Calculations on rock-salt lithium chloride (space group Fm$\bar{3}$m) with PBE yield a lattice constant a of 5.142 Å. As measured, it has a = 5.13 Å (cF8). Calculations on ordered Ga$_{0.5}$Al$_{0.5}$As (space group Cm) with PBE yield a lattice constant a of 7.021 Å, a lattice constant b of 4.059 Å, a lattice constant c of 7.019 Å, a density of 4.338 g/cm³, a mean distance to the nearest neighbour of 2.481 Å and a mean distance from As to its 4 nearest neighbours of 2.484 Å. With PBE, we obtain for LaRu$_3$Si$_2$ (space group P6/mmm) a lattice constant a of 5.700 Å and a lattice constant c of 3.593 Å. As measured, LaRu3Si2 (P6/mmm) has a = 5.676, c = 3.558 Å (powder XRD at room temperature). With PBEsol, we obtain for Ni$_7$Si$_4$ (space group P$\bar{6}$m2) a lattice constant a of 3.824 Å and a lattice constant c of 9.685 Å. Calculations on substitutional silver on the cadmium site in zinc-blende cadmium selenide (space group F$\bar{4}$3m) (on 1 of 16 sublattice sites) with PBE yield a lattice constant a of 6.188 Å, a mean distance from the doped site to its 4 nearest neighbours of 2.640 Å and a change in volume per atom of -0.660 %. With PBE, we obtain for Pt$_2$Si$_3$ (space group P6$_3$/mmc) a lattice constant a of 3.940 Å, a lattice constant c of 12.10 Å, a density of 9.690 g/cm³, a mean distance to the nearest neighbour of 2.478 Å and a shortest distance between two atoms of 2.434 Å. Experiment gives Pt2Si3 (P63/mmc) a = 3.841, c = 11.924 Å (film, X-ray diffraction). With rev-vdW-DF2, we obtain for substitutional chlorine on the selenium site (site 3 of 10) in Hf$_2$PtSe$_{10}$Sn$_2$ (space group P3m1) (dopant: Cl, 10%) a lattice constant a of 3.793 Å, a mean distance from the doped site to its 3 nearest neighbours of 2.860 Å and a change in volume per atom of 0.357 %. Calculations on ordered Si$_{0.875}$Ge$_{0.125}$ (space group Cm) with r2SCAN yield a lattice constant a of 14.37 Å, a lattice constant b of 3.849 Å, a lattice constant c of 6.661 Å and a β of the conventional cell of 117.6 °.